First-principles data

[LDA] ScBiSe₂Te, freestanding sheet, two layers, parallel, Te over a deeper Se (remark: doubtful): ionization potential = 6.39 eV
[PBEsol] ZrSnS3Te [P2], 2 + 2 superlattice: hole mass (harmonic mean over directions) = 2.018 m_e
[r2SCAN+rVV10] niobium disulfide, freestanding sheet: work function = 6.23 eV
[PBEsol] Mg₃In₃Si₂ [Pm, #6] (remark: doubtful: it includes the strain energy of another functional's geometry): formation energy = 0.07 eV per atom
[PBE] Co₂Cu₂AlIn [P3m1, #156], 1 + 1 superlattice: formation energy = 0.23 eV per atom
[LDA] Ge₂SbBiSe₅, freestanding sheet, two layers, turned 180°, Se over Sb (remark: doubtful): ionization potential = 5.34 eV
[GW (G0W0 from PBEsol)] rubidium tin bromide [Pm3̄m, #221]: computed band gap = 1.21 eV
[PBE+D3(BJ)] MoSSe, freestanding sheet, two layers, parallel, Se over a hollow: lattice constant a = 3.216 Å, mean distance to the nearest neighbour = 2.446 Å, height between the outermost atoms = 9.408 Å, spacing of the two layers' centres = 6.165 Å
[PET-OMAD-S (machine-learned potential)] In2AlGaP4 [P-4m2], 1 + 1 superlattice: volume = 22.7 Å³ per atom
[PBE+D3(BJ)] Ta₂SiS₂, freestanding sheet, two layers, parallel, S over Si: work function = 5.09 eV
[rSCAN] TaNbAsP [Imm2], 1 + 1 superlattice: formation energy = -0.92 eV per atom
[HSE06] rock-salt cesium bromide [Fm3̄m, #225]: computed band gap = 5.69 eV [lab value: CsBr (Pm-3m): band gap = 7.3 eV]
[revPBE+D3] lead iodide, freestanding sheet, two layers, parallel, I over a deeper I: ionization potential = 6.29 eV
[PET-OMat-S (machine-learned potential)] Mo₂Ni₂Cu₂AlIr [Pmmm, #47], 1 + 1 superlattice: shear modulus (Hill average) = 67.54 GPa, Young's modulus (Hill average) = 182.1 GPa, Poisson's ratio (Hill average) = 0.348, longitudinal speed of sound in a polycrystal = 5.308 km/s, transverse speed of sound in a polycrystal = 2.564 km/s, elastic Debye temperature = 362.6 K
[EAM (force field)] Fe₄CoCuNi₂ [P4/mmm, #123], 2 + 2 superlattice: volume = 11.5 Å³ per atom
[SevenNet-0 (machine-learned potential)] TaNb₅C₃N₃ [P6̄2m, #189], 2 + 2 superlattice: formation energy = -0.73 eV per atom
[PBE+D3(BJ)] BiSbTe₃, freestanding sheet (remark: doubtful): ionization potential = 5.10 eV
[PBE] Pb₃CdSe₂S₂ [R3m, #160], 2 + 2 superlattice: computed band gap = 0.50 eV
[r2SCAN] VW [Pm3̄m, #221], 1 + 1 superlattice: volume = 14.4 Å³ per atom
[optB88-vdW] TaNbMo2S8 [Pm], 1 + 1 superlattice (remark: doubtful: it includes the strain energy of another functional's geometry): formation energy = -1.13 eV per atom
[PBE] molybdenum ditelluride, freestanding sheet, two layers, parallel, Te over a hollow (remark: doubtful): electron affinity = 3.73 eV
[PET-OMat-S (machine-learned potential)] Al₃AsSb₂ [P3m1, #156]: formation energy = -0.23 eV per atom
[PBEsol+D3(BJ)] AsSbSe₂Te, freestanding sheet (remark: doubtful): electron affinity = 4.73 eV
[r2SCAN] TiNbTa₂Si₈ [C222, #21], 1 + 1 superlattice: density of states within about 0.4 eV of the Fermi level = 0.291 states/eV per atom
[LDA] vacancy-ordered double perovskite Rb2SnCl6 [Fm-3m]: computed band gap = 2.32 eV [lab value: optical gap = 4.42 eV (powder, diffuse reflectance)]
[PBEsol] 3C-silver: Drude plasma energy (mean over directions) = 9.213 eV, resistivity times mean free path, ρλ (mean over directions) = 8.338 10⁻¹⁶ Ω m² [lab value: plasma energy = 9.2 eV (optical constants)]
[PBE+D3(BJ)] MoSeTe [P6̄m2, #187]: bulk modulus = 53 GPa
[PBE] Cd₂MnNiS₄ [P3m1, #156], 2 + 2 superlattice: density = 4.323 g/cm³, mean distance to the nearest neighbour = 2.388 Å, lattice constant a = 3.980 Å, lattice constant c = 26.14 Å, mean distance from Ni to its 4 nearest neighbours = 2.321 Å, mean distance from Mn to its 4 nearest neighbours = 2.421 Å
[PBE] rock-salt magnesium selenide: volume = 20.8 Å³ per atom
[PBE+D2] molybdenum diselenide, freestanding sheet, two layers, turned 180°, Se over Se: electron affinity = 3.86 eV
[PBEsol] Mg2LiAu [R-3m], 4 + 4 superlattice: volume = 18.0 Å³ per atom
[r2SCAN] ZrTiN [Pmn2₁, #31]: density of states within about 0.4 eV of the Fermi level = 0.481 states/eV per atom